Computed values

antifluorite Mg2Sn by DFT-r2SCAN (remark: doubtful: it includes the strain energy of another functional's geometry) -> E_f -0.24 eV atom⁻¹ [experiment: formation enthalpy = -18.3 kcal/mol (298 K)]
MgZn2O3 (space group Cmc21, no. 36) by DFT-PBEsol -> calculated minimum direct band gap 1.403 eV [experiment: MgZn2O3 (alloy, P63mc): band gap = 3.99 eV (film, optical transmission)]
SnBiSbTe4 (space group P21/m, no. 11) by DFT-PBE (remark: doubtful: it includes the strain energy of another functional's geometry) -> E_f -0.20 eV atom⁻¹
ordered In0.5Ga0.5Sb (space group R3m, no. 160), Te_{Sb} center (next to 4 In), x_Te = 6.25% by DFT-PBE (remark: doubtful) -> DOS within ~0.4 eV of EF 0.109 states/eV per atom
Au (001) (space group Fm-3m, no. 225), 10.2 Å thick film by DFT-PBEsol -> average nearest-neighbour interatomic distance 2.864 angstrom, film thickness t from the outermost nuclear positions 8.089 angstrom, shortest interatomic distance d_min 2.859 angstrom
Na3LiSb2Nb2O12 (space group R3) by PBE0 (remark: doubtful: it includes the strain energy of another functional's geometry) -> ΔH_mix relative to Li2SbNbO6 (R3) and Na2SbNbO6 (R3) 16.48 meV per atom
ZrPtS2Te2 (space group Pm) by DFT-PBE -> DOS within ~0.4 eV of EF 0.237 states/eV per atom
Y3Sc3FeSbP (space group Pm, no. 6) by DFT-PBEsol -> E_f -0.68 eV atom⁻¹
Y2Sc3AlN6 (space group P3m1, no. 156), V_{Y}⁰ center (site 2 of 2), supercell size: 36 atoms, reference: pure elements by RPBE (remark: doubtful: it includes the strain energy of another functional's geometry) -> formation energy 7.47 eV
ordered Hf0.5Ti0.5Si2 (001) (space group C2/m, no. 12), 19.2 Å thick film by PET-MAD-S 1.6 (machine-learned potential) -> surface energy 1.67 J m-2
NbTi3O8 (space group Cmmm), V substituting for Ti (site 1 of 2), 1 in 6 by DFT-PBEsol -> DOS within ~0.4 eV of EF 0.358 states/eV per atom, spin polarisation near the Fermi level 45.51 %, total magnetic moment per cell 2.677 μB
RuNbO4 (space group F222, no. 22) by DFT-PBEsol -> maximum atom-resolved spin moment 0.159 μB
TaWO4 (space group Cmmm), (100) surface, 10.5 Å film by DFT-PBEsol -> average nearest-neighbour interatomic distance 1.970 angstrom, film thickness t from the outermost nuclear positions 9.815 angstrom, shortest interatomic distance d_min 1.873 angstrom
K2Au2GeSe4 (010) (space group Fddd, no. 70), 14.0 Å thick film by HSE06@PBE -> valence band maximum below the vacuum level 5.77 eV
WGeSi (space group Cmmm, no. 65) by DFT-PBEsol -> DOS within ~0.2 eV of EF 0.195 states/eV per atom
GeBi2Te4 (space group R3m, no. 160), freestanding sheet, 2 ML by DFT-r2SCAN (remark: doubtful) -> conduction band minimum below the vacuum level 5.35 eV
TiTaAl4 (010) (space group Amm2, no. 38), 7.8 Å thick film by PET-OMat-S (machine-learned potential) -> surface energy 1.75 J m-2
CrSeTe (space group P3m1), neutral Se-on-Te antisite, 27-atom cell, from the pure elements by PET-OMat-S (machine-learned potential) (remark: doubtful: it includes the strain energy of another functional's geometry) -> formation energy -0.41 eV
Al2GaAs3 (100) (space group I-4m2, no. 119), 10.0 Å thick film by DFT-HSE06 -> conduction band minimum below the vacuum level 4.27 eV
RhGe (space group Pnma), (001) surface, 6.5 Å film by PW91 -> calculated band gap 0.00 eV [experiment: bulk RhGe (B31 (MnP type), Pnma): band gap = 0 eV (a metal, no gap)]
Y2TaNbO8 (space group P2, no. 3) by DFT-PBE (remark: doubtful: it includes the strain energy of another functional's geometry) -> E_f -3.20 eV atom⁻¹
SrSi2 (space group P-3m1, no. 164), Sb_{Si} center, 1 of 18 replaced by DFT-PBEsol -> substitutional energy 0.51 eV
ordered Si1.5Ge0.5C (space group Imm2, no. 44), B_{C} center, x_B = 25% by DFT (LDA) -> DOS within ~0.4 eV of EF 0.075 states/eV per atom
BiSb5Te9 (space group Cm, no. 8), freestanding sheet, 2 ML by DFT (LDA) -> conduction band minimum below the vacuum level 4.42 eV
HfNbS4, V_{Hf}⁰ center in a sheet, in-plane strain εxx = εyy = +1%, 36 atoms per cell by DFT-PBEsol -> geometric thickness (center to center of the outermost atoms) 2.996 angstrom, mean outward displacement of first-shell atoms from the defect site 0.012 angstrom, largest displacement of a host atom 0.150 angstrom
wurtzite InAs (space group P63mc), (11-20) surface, 4.3 Å film by PET-OMAD-S (machine-learned potential) -> surface energy 0.45 J m-2 [experiment: InAs (F-43m): surface energy = 0.43 J/m² (single crystal, (110) face, indentation)]
Ni3Al5 (space group C2/m, no. 12), Ga_{Al} center (next to 7 Al and 5 Ni), 1 of 20 replaced by DFT-r2SCAN -> substitutional energy 0.31 eV
Ga4TeS3, sheet by vdW-DF-cx (remark: doubtful: it includes the strain energy of another functional's geometry) -> mixing energy relative to isostructural GaS and GaTe sheets 35.51 meV per atom
NiCdSn2 (10-10) (space group P-3m1, no. 164), 7.3 Å thick film by DFT-PBE -> calculated band gap 0.00 eV
CaMg7Si4 (space group P-43m) by DFT-PBE -> longitudinal wave velocity of the polycrystalline aggregate 7.173 km/s, transverse wave speed cT in a polycrystalline solid 4.388 km/s, elastic-constant Debye temperature TD 510.7 K
Hf2ZrTiO8 (space group P1, no. 1) by DFT-PBE -> density 7.516 g cm⁻³, average nearest-neighbour interatomic distance 1.995 angstrom, lattice parameter along the a axis 5.095 angstrom, lattice parameter b 5.102 angstrom, c lattice constant 5.361 angstrom, average distance between Zr and its 7 nearest neighbours 2.185 angstrom
WHf3Se8 (space group Pmm2, no. 25) by DFT-r2SCAN -> DOS within ~0.4 eV of EF 0.325 states/eV per atom